Simulation summary

| crystal | symmetry | case | theory | calculated bandgap [eV] | experimental value |
|---|---|---|---|---|---|
| HfMoSi (hafnium molybdenum silicide) | P-62m, No. 189 | cell parameters taken from TaMoSi | HSE06 | 0.00 | - |
| W3MoS2Se6 | P3m1, No. 156 | +1.5% biaxial strain parallel to (0001) | HSE06+D3(BJ) | 0.68 | - |
| BaPb2SnTe4 | P4/mmm | - | GW (G0W0 from r²SCAN) | 0.75 | - |
| tetragonal yttrium niobate | I41/a, No. 88 | - | DD-r²SCANH | 6.16 | YNbO4 (monoclinic fergusonite, C2/c): band gap = 4.56 eV (powder, 300 K, diffuse reflectance) |
| BaMgO2 (barium magnesium oxide) | P4/mmm, No. 123 | - | HSE06 | 1.46 | - |
| AlNb2Mo3 intermetallic | P2/m, No. 10 | - | HSEsol | 0.00 | - |
| Pt5Se6Te4 | P3m1 | at 2 GPa | optB86b-vdW | 0.00 | - |
| chalcopyrite silver thiogallate | I-42d, No. 122 | +2.4% strain along the [110] axis, no transverse cell relaxation | r²SCAN | 1.51 | unstrained AgGaS2 (chalcopyrite, I-42d): band gap = 2.6 eV (direct, approximate) |
| In3Al4P7 (indium aluminum phosphide) | R3m, No. 160 | - | vdW-DF-cx | 1.29 | - |
| Ca3SeSi2C | Cmmm, No. 65 | - | HISS | 0.00 | - |
| Sr2RuGa | R3m | at 4.5 GPa | HSE06 | 0.00 | - |
| MgCdZn2O4 | I-4m2 | +3% biaxial strain in the (001) plane | r²SCAN+D3(BJ) | 0.94 | - |
| MgMoSe4 (magnesium molybdenum selenide) | P2/c, No. 13 | - | vdW-DF2 | 0.00 | - |
| Pt2AuHg3 intermetallic | P4/mmm, No. 123 | P = 3 GPa | HSE06 | 0.00 | - |
| B7N4P3 | I-4m2, No. 119 | P = 3 GPa | HSE06 | 1.59 | - |
| AgGa3As2Te2 | P-4m2, No. 115 | - | LC-ωPBE | 5.37 | - |
| Cs4Na2Li2TeSe3 | Fmm2, No. 42 | P = 1.5 GPa | PBEsol | 2.34 | - |
| ordered ZnS0.4Se0.6 | Imm2, No. 44 | +2.4% strain along the [010] axis, no transverse cell relaxation | r²SCAN50 | 5.09 | ZnS0.4Se0.6 (alloy, F-43m): band gap = 2.83 eV (film, optical transmittance) |
| Ba2CdSeO6 | Fm-3m | - | HSE06 | 1.75 | - |
| InAl5P3N3 | P3m1, No. 156 | - | PBEsol | 0.00 | - |
| delafossite AgAlO2 | R-3m | +0.5% biaxial strain in the (0001) plane | PBEsol | 1.53 | unstrained AgAlO2 (R-3m): optical gap = 3.6 eV (powder, diffuse reflectance) |
| Ca4Mg2SSe5 | C2/m | - | DD-RSH-CAM | 3.93 | - |
| Ti2AlC MAX phase | - | - | PBEsol | 0.00 | band gap = 0 eV (MAX phase, a metal, no gap) |
| silver metavanadate | R-3c, No. 167 | cell parameters taken from AgTaO3 | PBEsol | 0.00 | - |
| CaRhSi5 (calcium rhodium silicide) | P4/mmm, No. 123 | cell parameters taken from CaRhAl5 | HSE06 | 0.00 | - |
| BaAg2SiS4 | I-42m, No. 121 | - | DSH | 2.67 | band gap = 2.2 eV (tetragonal) |
| B3PAsSb | Imm2, No. 44 | P = 3 GPa | B1WC | 1.33 | - |
| V2Al intermetallic | Cmcm, No. 63 | - | HISS | 0.00 | - |
| HfRhAs (hafnium rhodium arsenide) | F-43m, No. 216 | cell parameters taken from TiRhAs | M08-HX | 3.56 | - |
| InGa3P2Sb2 | P-4m2 | -2% biaxial strain in the (001) plane | HSE06 | 0.78 | - |
| Mg3ZnSTe3 | R3m, No. 160 | - | PBEsol+D3(BJ) | 1.78 | - |
| Al3PSb2 | Imm2 | - | PBEsol | 0.78 | - |